Calculated properties

Compound & Space group & Case & Method & Calculated band gap [eV] & experiment \\
\hline
orthorhombic Ca2Zn3Ge (calcium zinc germanide) & #26 & (110) facet, 11.4 Å thick film & hybrid DFT (HSE06) & 0.00 & - \\
YGaAl2 & P4/mmm & - & AM05 & 0.00 & - \\
monoclinic Pt6Ni5Al intermetallic & #12 & - & PBEsol+DMFT & 0.00 & - \\
monoclinic Ti4InGa intermetallic & #12 & - & DFT (r2SCAN) & 0.00 & - \\
Hf3ZnO & Cmcm & (110) surface, 6.4 Å film & DFT (PBEsol) & 0.00 & - \\
orthorhombic IrPdGe2 (iridium palladium germanide) & #31 & (100) facet, 7.3 Å thick film & r²SCAN+SOC & 0.00 & - \\
La6Ni4N6SbP3 & Amm2 & - & DFT (PBEsol) & 0.00 & - \\
monoclinic Na2TiO3 (sodium titanium oxide) & #15 & (001) facet, 10.0 Å thick film & TASK & 4.57 & - \\
GeS & P3m1 & sheet, 1 layer & rVV10 & 2.47 & GeS (Pnma): band gap = 1.6 eV (nanostructure, 60 layers, absorption edge) \\
tetragonal V5IrGa2 intermetallic & #139 & - & HSEsol & 0.00 & - \\
cubic SrIrSi (strontium iridium silicide) & #198 & (001) facet, 9.7 Å thick film & DFT (r2SCAN) & 0.00 & - \\
orthorhombic TaAlB (tantalum aluminum boride) & #63 & (100) facet, 9.9 Å thick film & hybrid DFT (HSE06) & 0.00 & - \\
LaFI2 & P63/mmc & sheet, 1 layer & r²SCAN+D3(BJ) & 3.12 & - \\
tetragonal Li4La3SbO8 & #107 & - & TASK & 1.64 & - \\
monoclinic Au3InAl intermetallic & #11 & (001) facet, 16.1 Å thick film & r²SCAN-L & 0.00 & - \\
tetragonal Ta4Mo intermetallic & #139 & - & rMS-RPBEl & 0.00 & - \\
AgTeI & C2/m & (010) surface, 6.3 Å film & DFT (LDA) & 0.00 & - \\
tetragonal PrTeCl & #129 & - & HSEsol & 0.87 & - \\
orthorhombic VCr intermetallic & #65 & (010) facet, 6.2 Å thick film & mBEEF & 0.00 & - \\
TiBi & P4/nmm & sheet, 1 layer & WC & 0.00 & - \\
tetragonal Y2NbVO8 (yttrium niobium vanadium oxide) & #119 & - & LAK & 3.94 & - \\
vacancy-ordered double perovskite Cs2HfBr6 & #225 & (111) facet, 6.2 Å thick film & HSE12s & 4.75 & - \\
orthorhombic MgSi2O5 & #63 & - & DFT (r2SCAN) & 5.13 & - \\
monoclinic Ca2Hf3O8 (calcium hafnium oxide) & #12 & - & DFT (LDA) & 4.09 & - \\
triclinic Sr2Pt8Sb5P7 & #1 & - & hybrid DFT (HSE06) & 0.44 & - \\
TiPt2 & Immm & - & HSE03+SOC & 0.00 & - \\
trigonal TiWN2 (titanium tungsten nitride) & #156 & - & hybrid DFT (HSE06) & 0.00 & - \\
orthorhombic Mg2Pd5Al intermetallic & #55 & (100) facet, 13.5 Å thick film & HISS & 0.00 & - \\
orthorhombic KIn2F7 (potassium indium fluoride) & #65 & - & DFT (PBEsol) & 3.83 & - \\
tetragonal CaCuAs (calcium copper arsenide) & #109 & (110) facet, 4.3 Å thick film & hybrid DFT (HSE06) & 0.59 & - \\
IrSnS4 & C2/m & - & rVV10 & 0.00 & - \\
V3WRu2 intermetallic & - & (010)-oriented slab, approximately 13 Å thick, {110} in cubic notation, with manganese replacing the outermost ruthenium & hybrid DFT (HSE06) & 0.00 & - \\